With r²SCAN, we obtain for Li3Mg22TiGe13 [R3] an atomic volume of 21.1 Å3/atom.
Calculations on Cs2WO3 [Immm] with r2SCAN+rVV10 yield an atomic volume of 21.7 Å3/atom.
With r2SCAN+D4, we obtain for Sb7Te [R3m] an atomic volume of 30.6 Å3/atom.
With r²SCAN, we obtain for NaHf2Te3 [P-6m2] an atomic volume of 26.2 Å3/atom.
Calculations on Ta3WN4 [P-6m2] with GGA-PBEsol yield an atomic volume of 10.5 Å3/atom.
Calculations on Ni7Ga16SeS32 [C2/m] with r2SCAN+rVV10 yield an atomic volume of 19.7 Å3/atom.
With r²SCAN, we obtain for BaLa3Cu4O12 [Im-3] an atomic volume of 11.6 Å3/atom.
Calculations on Al4Ge3O12 [P2/m] with r²SCAN yield an atomic volume of 9.7 Å3/atom.
With r2SCAN+U, we obtain for CrBO3 [Pnma] an atomic volume of 8.9 Å3/atom. In the lab, CrBO3 (R-3c) shows a volume of 8.59 Å³/atom (diffraction).
Calculations on antifluorite Li2O with r²SCAN yield an atomic volume of 8.0 Å3/atom. In the lab, Li2O (Fm-3m) shows a volume of 8.23 Å³/atom (diffraction).
Calculations on BiSbSe2S [Pnma] with HSE06+D3 yield an atomic volume of 25.3 Å3/atom.
Calculations on Zr6SiBr12 [R-3] with r2SCAN+rVV10 yield an atomic volume of 27.2 Å3/atom.
Calculations on Li4Sr4Ga3AlN8 [P1] with r²SCAN yield an atomic volume of 13.0 Å3/atom.
With r²SCAN, we obtain for ZnAl2Ge3Te3 [C2/m] an atomic volume of 28.5 Å3/atom.
With r2SCANh, we obtain for Ag15CuTa15NbO48 [R3] an atomic volume of 12.0 Å3/atom.
With r²SCAN, we obtain for ScTi2N3 [P4/nmm] an atomic volume of 10.1 Å3/atom.
Calculations on Al2VO4 [P4122] with r²SCAN yield an atomic volume of 9.5 Å3/atom.
Calculations on Ba15Ti16N32 [P4mm] with r²SCAN yield an atomic volume of 16.1 Å3/atom.
With r²SCAN, we obtain for Sr3PbS4 [R-3m] an atomic volume of 27.4 Å3/atom.
Calculations on SrSc4Ru2Sn [Cmcm] with r2SCAN+rVV10 yield an atomic volume of 22.7 Å3/atom.
With r²SCAN, we obtain for SmIrIn [Pnma] an atomic volume of 21.9 Å3/atom.
Calculations on Bi30MoSbSe40S8 [P1] with r2SCAN+rVV10 yield an atomic volume of 29.6 Å3/atom.
Calculations on YTaN2 [Pnma] with r²SCAN yield an atomic volume of 12.5 Å3/atom.
Calculations on MgZn3O4 [Cm] with r²SCAN yield an atomic volume of 11.8 Å3/atom.